Co2NbSi2 (I4/mmm), +0.8% isotropic strain within the (100) plane; r²SCAN (remark: without LO-TO splitting); top optical phonon: 546 cm⁻¹
Pd2AgZn (Fm-3m), under 8 GPa; r²SCAN (remark: without LO-TO splitting); top optical phonon: 217 cm⁻¹
Si6GeCSn4 (C2), +1.2% isotropic strain within the (001) plane; r²SCAN (remark: without LO-TO splitting); top optical phonon: 554 cm⁻¹
Ta5W (C2/m); PET-MAD-S 1.6 (machine-learned potential) (remark: without LO-TO splitting); top optical phonon: 148 cm⁻¹
CaZn7O8 (P3m1), +0.75% isotropic strain within the (10-10) plane; GGA-PBEsol (remark: without LO-TO splitting); top optical phonon: 540 cm⁻¹
CsKPbF6 (P3m1), -1% isotropic strain within the (0001) plane; GGA-PBEsol (remark: without LO-TO splitting); top optical phonon: 491 cm⁻¹
RbLi2As (R-3m); PBEsol+D3(BJ) (remark: without LO-TO splitting); top optical phonon: 451 cm⁻¹
BaAg2GaGe (I4mm); GGA-PBEsol (remark: without LO-TO splitting); top optical phonon: 186 cm⁻¹
MgLaNi2As2 (P-3m1); HSE (remark: without LO-TO splitting); top optical phonon: 280 cm⁻¹
Cs2ZnCl4 (I4/mmm); BEEF-vdW (remark: without LO-TO splitting); top optical phonon: 210 cm⁻¹
CaAg2GeS4 (I222), -0.75% uniaxial strain along [100]; SevenNet-0 (machine-learned potential) (remark: without LO-TO splitting); top optical phonon: 349 cm⁻¹
PtAu2Zn3 (P4/mmm); PET-MAD-S 1.6 (machine-learned potential) (remark: without LO-TO splitting); top optical phonon: 195 cm⁻¹
ordered Sr0.5Ca0.5O (P4/mmm); vdW-DF-cx (remark: without LO-TO splitting); top optical phonon: 384 cm⁻¹
HfO2 (P42/nmc), -1% uniaxial strain along [110]; r²SCAN (remark: without LO-TO splitting); top optical phonon: 684 cm⁻¹ [expt.: unstrained HfO2 (monoclinic, P21/c): highest zone-centre phonon 774 cm⁻¹ (highest Raman-active mode, Raman spectroscopy)]
In4AlPAs4 (I-4m2); PET-OMAD-S (machine-learned potential) (remark: without LO-TO splitting); top optical phonon: 343 cm⁻¹
BiTlF6 (R-3); GGA-PBEsol (remark: without LO-TO splitting); top optical phonon: 503 cm⁻¹
CaNi4GeP2 (P4/mmm); GGA-PBEsol (remark: without LO-TO splitting); top optical phonon: 367 cm⁻¹
Hf2W (C2/m); PET-OMat-S (machine-learned potential) (remark: without LO-TO splitting); top optical phonon: 167 cm⁻¹
CuTiGe (I4/mmm); PET-OMat-S (machine-learned potential) (remark: without LO-TO splitting); top optical phonon: 280 cm⁻¹
1T-HfS2 (P-3m1), [11-20] axis strained uniaxially by -3%; rev-vdW-DF2 (remark: without LO-TO splitting); top optical phonon: 335 cm⁻¹ [expt.: unstrained HfS2 (1T, P-3m1): highest zone-centre phonon 340.2 cm⁻¹ (300 K, Raman scattering)]
KF (P6_3/mmc); r²SCAN (remark: without LO-TO splitting); top optical phonon: 223 cm⁻¹ [expt.: KF (Fm-3m): highest zone-centre phonon 185.8 cm⁻¹]
AgCuHgSnTe4 (I-4), under 8 GPa; DFT-LDA (remark: without LO-TO splitting); top optical phonon: 239 cm⁻¹
VSe2 (R3m), under 3 GPa; r2SCAN+D3(BJ) (remark: without LO-TO splitting); top optical phonon: 362 cm⁻¹
lonsdaleite Si, +1% isotropic strain within the (11-20) plane; DFT-LDA (remark: without LO-TO splitting); top optical phonon: 501 cm⁻¹ [expt.: unstrained Si (4-layer polytype, P63/mmc): highest zone-centre phonon 516 cm⁻¹ (powder, Raman at room temperature)]